Ti6ZnSn in P4/mmm by r²SCAN → formation energy -0.21 eV per atom
SrSnZr2O6 in R3, no. 146 by LDA+U → mean electron effective mass 1.93 electron masses
NbIr2Al in Fm-3m, no. 225 by PET-OMAD-S (machine-learned potential) → lowest optical phonon at the zone centre (negative if imaginary) 35.85 cm⁻¹
Ti5Mn3 in P4/mmm, no. 123 by r²SCAN → density of states within about 0.2 eV of the Fermi level 1.138 states/eV per atom
Cr4AuGeC2 in P-6m2, no. 187 by rMS-RPBEl → density of states within about 0.2 eV of the Fermi level 0.878 states/eV per atom
Pb5CdSe3Te3 in P3m1, no. 156 by GGA-PBEsol → hole mass (harmonic mean over directions) 0.198 m_e
Ba3Sr3Pb2SiGe3 in C2, no. 5 by r²SCAN → mean distance from the Si site to its 2 nearest neighbours 2.582 Å
SiCl3 in R-3, no. 148, at 1 GPa by HSE06+D3 → theoretical band gap 6.27 eV
CsIBr in C2/m, no. 12, C2/m order with 100% unlike pairs by HSE → formation energy -1.34 eV per atom
TiCr2 in Fd-3m, no. 227, +2.4% uniaxial strain along [111] by r²SCAN → volume 13.3 Å³ per atom [measured: unstrained TiCr2 (P63/mmc): volume 14.05 Å³/atom (diffraction)]
Si2PN3 in P21, no. 4, on the lattice of Ge2PN3 by HSE → theoretical smallest direct gap 3.072 eV, median energy of the optical transitions 6.850 eV
InAl3PAs3 in Pmm2, no. 25, -2.4% uniaxial strain along [001] by HSE → theoretical band gap 1.96 eV
CrRh6Au in P4/mmm, no. 123 by r²SCAN → formation energy -0.01 eV per atom
CsRbMgCrH6 in P3m1, spins ferromagnetic by TASK → largest spin moment on one atom 2.130 μB
ErZn5 in P6/mmm, no. 191 by GGA-PBEsol → formation energy -0.29 eV per atom
CaCo2AsP in I4mm, no. 107 by LDA+SOC → density of states within about 0.2 eV of the Fermi level 0.671 states/eV per atom, largest spin moment on one atom 0.502 μB, largest orbital moment on one atom, in size 0.027 μB